Simulation summary

AuCuSn2 intermetallic [R3] by PET-MAD-S 1.6 (machine-learned potential) => bulk modulus 83 GPa
ZnSe (zinc(II) selenide), (110)-oriented slab, ~8 Å thick, outermost Se replaced by O by revPBE => electron affinity 4.6 eV
Mo3SSe4Te [Cm], P-for-Se substitution (site 1 of 4), 1/12 substitution by PBE+D3(BJ) => lattice constant a 12.57 Å, lattice constant b 3.309 Å, lattice constant c 9.907 Å, mean distance from the doped site to its 3 nearest neighbours 2.418 Å, change in volume per atom -2.434 %
WTiO4 (tungsten titanium oxide) [P2_1/c], (001) surface, 7.5 Å thick layer by optB88-vdW => work function 4.6 eV
BiSbTe3 [P2/m], 2D slab, 1L by HSE06@PBE => calculated band gap 1.2 eV
FeTeSe (100) [Pmn2_1], 9.4 Å thick layer by GGA-PBEsol (remark: doubtful) => work function 4.9 eV
Ga2SeS [P-6m2], neutral F interstitial defect, 32-atom supercell by PBE+D3(BJ) (remark: doubtful) => net spin moment of the cell 0.401 μB, largest spin moment on one atom 0.011 μB
GeSb2S2Te2 [R3m] by MACE-MPA-0 (machine-learned potential) (remark: doubtful: it includes the strain energy of another functional's geometry) => formation energy -0.1 eV per atom
B1 zinc(II) oxide by MACE-MPA-0+D3(BJ) (machine-learned potential) => volume 10 Å³ per atom [observed: ZnO (P63mc): volume 11.90 Å³/atom (293 K, diffraction)]
CoAl2 intermetallic [I4/mmm] by EAM (force field) (remark: doubtful: it relaxed to a cell whose proportions differ from the given one's by over 8%) => lowest optical phonon at the zone centre (negative if imaginary) 192.3 cm⁻¹
InGaO3 (indium gallium oxide) [R-3], neutral native In interstitial, 40-atom supercell, elemental reference states by MACE-MPA-0+D3(BJ) (machine-learned potential) => formation energy 4.4 eV
CuRu3 intermetallic [Pm-3m], (111) surface, 8.6 Å thick layer by GGA-PBE (remark: doubtful) => work function 5.0 eV
Hf2SSe3 [C2/m] by PET-OMat-S+D3(BJ) (machine-learned potential) => volume 24 Å³ per atom
Ga2AlAs3 (gallium aluminum arsenide) [Pm] by revPBE+D3(BJ) => mean electron effective mass 0.06 electron masses
NbSiC2 [P63mc], (10-10) surface, 8.2 Å film by DFT-LDA => work function 4.1 eV
ZnSiAs2 [R3m], Ga substituting for Zn, 14.3% Ga by r²SCAN => density of states within about 0.4 eV of the Fermi level 0.146 states/eV per atom